Computed values

With PBEsol, we obtain for W (space group Im-3m) an elastic stiffness c44 of 152.2 GPa, a ν$_{VRH}$ of 0.292, a v$_{L}$ (polycrystal) of 5.257 km/s, a v$_{t}$ (polycrystal) of 2.849 km/s and a Debye characteristic temperature from elastic data of 377.9 K. In experiments on it, the C44 is 151 GPa (bcc, single crystal, 298 K), the Poisson's ratio is 0.28 (bcc), the longitudinal speed of sound is 5410 m/s, the transverse speed of sound is 2.884 km/s (300 K, isotropic average from single-crystal elastic constants) and the Debye temperature is 383 K (calorimetric, limit T to 0 K).
Calculations on Ga$_{2}$Au (space group Fm$\bar{3}$m) with optB86b-vdW yield an elastic stiffness c44 of 21.14 GPa, a ν$_{VRH}$ of 0.403, a v$_{L}$ (polycrystal) of 3.180 km/s, a v$_{t}$ (polycrystal) of 1.280 km/s and a Debye characteristic temperature from elastic data of 160.8 K. Experimentally, Ga2Au (Fm-3m) has a Debye temperature of 196 K (fluorite).
With PET-OMat-S (machine-learned potential), we obtain for Co$_{6}$TiGe$_{4}$Si$_{2}$ (space group P$\bar{6}$m2) an elastic stiffness c44 of 94.11 GPa, a ν$_{VRH}$ of 0.254, a v$_{L}$ (polycrystal) of 6.481 km/s, a v$_{t}$ (polycrystal) of 3.721 km/s and a Debye characteristic temperature from elastic data of 529.5 K.
Calculations on Sc$_{2}$InLaO$_{6}$ (space group R3) with MACE-MPA-0 (machine-learned potential) yield an elastic stiffness c44 of 42.39 GPa.
With PBE, we obtain for face-centered cubic gold an elastic stiffness c44 of 30.02 GPa, a ν$_{VRH}$ of 0.433, a v$_{L}$ (polycrystal) of 3.088 km/s, a v$_{t}$ (polycrystal) of 1.062 km/s and a Debye characteristic temperature from elastic data of 137.6 K. In experiments on it, the C44 is 42 GPa (fcc), the Poisson's ratio is 0.42 (hard drawn), the longitudinal speed of sound is 3280 m/s, the transverse speed of sound is 1.19 km/s (polycrystal) and the Debye temperature is 170 K (3-layer polytype, calorimetric, Debye curve fitted where Cm = half of 3R).
With SevenNet-0 (machine-learned potential), we obtain for VRuO$_{3}$ (space group R3c) (remark: not the ground state; doubtful: it relaxed to a cell whose proportions differ from the given one's by over 8%) an elastic stiffness c44 of 56.25 GPa, a ν$_{VRH}$ of 0.405, a v$_{L}$ (polycrystal) of 6.373 km/s, a v$_{t}$ (polycrystal) of 2.542 km/s and a Debye characteristic temperature from elastic data of 389.1 K.
Calculations on MoCrN$_{2}$ (space group P$\bar{3}$m1) with SevenNet-l3i5 (machine-learned potential) yield an elastic stiffness c44 of 113.0 GPa, a ν$_{VRH}$ of 0.315, a v$_{L}$ (polycrystal) of 7.500 km/s, a v$_{t}$ (polycrystal) of 3.898 km/s and a Debye characteristic temperature from elastic data of 613.8 K.
Calculations on Bi$_{3}$InSc$_{2}$ (space group P$\bar{6}$m2) with PET-OMat-S (machine-learned potential) yield an elastic stiffness c44 of 1.47 GPa and a ν$_{VRH}$ of 0.459.